{"formula": "Lu", "sg": "P63/mmc", "case": "-0.75% uniaxial strain along [0001]", "xc": "DFT-PBE", "near-Fermi-level density of states (DOS, window half-width ≈ 0.2 eV) [states/eV per atom]": 1.702, "avg. Fermi velocity vF [10⁵ m/s]": 3.005, "axial stress under uniaxial loading (tensile positive) [GPa]": -0.714}
{"formula": "GaSb-I", "case": "+1.5% equibiaxial strain in (110)", "xc": "PET-OMat-S+D3(BJ) (machine-learned potential)", "average volume per atom [Å^3/atom]": 29.4}
{"formula": "Mg4Zn3O7", "sg": "R-3m", "case": "R-3m order with 29% unlike pairs", "xc": "rigid-ion Morse (force field)", "average volume per atom [Å^3/atom]": 9.3}
{"formula": "Sc3InO6", "sg": "Cm, no. 8", "xc": "DFT (LDA)", "remark": "doubtful: it includes the strain energy of another functional's geometry", "formation enthalpy [eV/atom]": -3.23}
{"formula": "Heusler MnCo2Ga", "sg": "Fm-3m", "xc": "DFT-PBEsol", "magnetic moment [μB/atom]": 1.02, "experiment": "saturation moment per atom 1.012 μB (L21 full Heusler (Cu2MnAl type), magnetometry)"}
{"formula": "HfMoS4", "sg": "Pm", "case": "-1% biaxial strain in the (001) plane", "xc": "PBE+D3(BJ)", "average volume per atom [Å^3/atom]": 18.5}
{"formula": "VAsO5", "sg": "P-1, no. 2", "case": "+2% equibiaxial strain in (001)", "xc": "vdW-DF2", "average volume per atom [Å^3/atom]": 16.3, "experiment": "unstrained VAsO5 (P21/c): volume 11.92 Å³/atom (298 K, diffraction)"}
{"formula": "LaTiTaNbO8", "sg": "P2", "xc": "DFT-r2SCAN", "largest local spin magnetic moment μ_spin [μB]": 0.831}
{"formula": "Mg6AlSn", "sg": "P-6m2", "xc": "SevenNet-l3i5 (machine-learned potential)", "average volume per atom [Å^3/atom]": 21.9}
{"formula": "ordered Hf0.75Zr0.25O2", "sg": "P2/m, no. 10", "xc": "DFT-r2SCAN", "unit-cell parameter a [Å]": 4.829, "unit-cell parameter b [Å]": 3.219, "c-axis lattice parameter [Å]": 9.662, "ρ [g/cm³]": 8.343, "mean NN distance [Å]": 2.080, "angle β between the conventional lattice vectors a and c [°]": 90.07}
{"formula": "ZnSnCdO3", "sg": "Pmm2, no. 25", "xc": "revTPSS", "electron effective mass [m0]": 0.39}
{"formula": "cubic SrRuO3", "sg": "Pm-3m", "xc": "DFT-HSE06", "calculated bandgap energy [eV]": 0.00, "experiment": "SrRuO3 (Pnma): band gap 0 eV (a metal, no gap)"}
{"formula": "LaBiO3", "sg": "Pmm2, no. 25", "xc": "r²SCAN+rVV10", "harmonic mean of the directional hole effective masses [m0]": 3.402}
{"formula": "W2MoO9", "sg": "Cmmm", "case": "+2.4% uniaxial strain along [010]", "xc": "DFT-PBEsol", "largest W–ligand distance in the first coordination shell [Å]": 1.932, "strain averaged over the two transverse directions [%]": -0.302}
{"formula": "ordered Ba0.5Sr0.5TiO3", "sg": "Amm2, no. 38", "xc": "SevenNet-0+D3(BJ) (machine-learned potential)", "average volume per atom [Å^3/atom]": 12.6}
{"formula": "PbLiSi", "sg": "P63/mmc, no. 194", "xc": "AM05", "formation enthalpy [eV/atom]": 0.11}